Simulation summary

La2NiAlO6 in R-3 (spins alternating (10-11) planes) was studied in GGA-PBEsol, where its mean atomic volume equals 11.0 Å³ per atom.
Within MS2, tetragonal Na<sub>2</sub>PbSiSe<sub>4</sub> in I-42m (at the lattice parameters of Na<sub>2</sub>BaSiSe<sub>4</sub>) is found to have a calculated E<sub>g</sub> (direct) of 1.912 eV.
monoclinic Au<sub>2</sub>CuSn<sub>4</sub> in C2/m was studied in PET-OMAD-S (machine-learned potential), where its minimum optical phonon frequency ω<sub>min</sub> at the Γ point (imaginary modes negative) equals 31.92 cm^-1.
tetragonal Ni<sub>3</sub>Cd in I4/mmm (NM calculation) was studied in WC (remark: doubtful: it includes the strain energy of another functional's geometry), where its relative energy E<sub>rel</sub> (FM-initialized state taken as zero) equals 7.87 meV per Ni atom.
Within PET-OMat-S (machine-learned potential), tetragonal Bi<sub>2</sub>O<sub>2</sub>Se in I4/mmm (-2.4% axial strain in the [100] direction) is found to have a strain energy E<sub>s</sub> of 3.706 meV per atom and a tension-positive uniaxial stress of -2.436 GPa.
tetragonal SrTa<sub>2</sub>O<sub>6</sub> in P4/mmm (-1% equibiaxial strain in (001)) was studied in HSE, where its threshold energy for strong absorption (10 per micrometer) equals 4.938 eV, its spectral reflectance at 589 nm equals 12.02 %, its real part of the complex refractive index at 589 nm equals 2.061, its extinction coefficient at 589 nm equals 0.000, its real part of the complex refractive index at 193 nm equals 2.473 and its extinction coefficient at 193 nm equals 0.987.
tetragonal Ti<sub>2</sub>CrGa<sub>2</sub> in P4/mbm was studied in PET-OMat-S (machine-learned potential), where its elastic constant C<sub>11</sub> equals 141.6 GPa, its elastic constant C<sub>12</sub> equals 141.6 GPa, its elastic constant C<sub>13</sub> equals 88.54 GPa, its elastic constant C<sub>33</sub> equals 181.9 GPa and its elastic constant C<sub>44</sub> equals 110.1 GPa.
tetragonal YGaSnSi in P4/mmm (+1% equibiaxial strain in (110)) was studied in r2SCAN+D3(BJ)-ATM (remark: doubtful), where its density of states within about 0.2 eV of the Fermi energy equals 0.367 states/eV per atom.
tetragonal Ti<sub>3</sub>Cu<sub>4</sub> in I4/mmm (uniaxial ε_[001] = -2.4%, ε<sub>⊥</sub> = 0) was studied in r²SCAN, where its density of states within about 0.2 eV of the Fermi energy equals 0.389 states/eV per atom, its spin polarisation in the vicinity of the Fermi level equals -8.23 %, its maximum atom-resolved spin moment equals 0.373 Bohr magnetons, its strain energy E<sub>s</sub> equals 6.307 meV per atom and its tension-positive uniaxial stress equals -5.887 GPa. Experiment gives unstrained Ti3Cu4 (I4/mmm) an ordered moment of 0.17 μB (single crystal, for Ti, 5 K, single-crystal neutron diffraction).
Within GGA-PBEsol, orthorhombic BaSrZr<sub>2</sub>O<sub>6</sub> in Imm2 (-1% axial strain in the [100] direction) (remark: doubtful) is found to have a harmonic mean of the directional hole effective masses of 2.420 m_e.
rock-salt SnTe (+1.5% axial strain in the [111] direction) was studied in M06-2X, where its calculated band gap equals 2.07 eV. Experimentally, unstrained SnTe (NaCl type, Fm-3m) has a band gap of 0.18 eV (at L).
Within LDA, Cs2N2F in C2/m is found to have a density of states within about 0.2 eV of the Fermi energy of 0.493 states/eV per atom.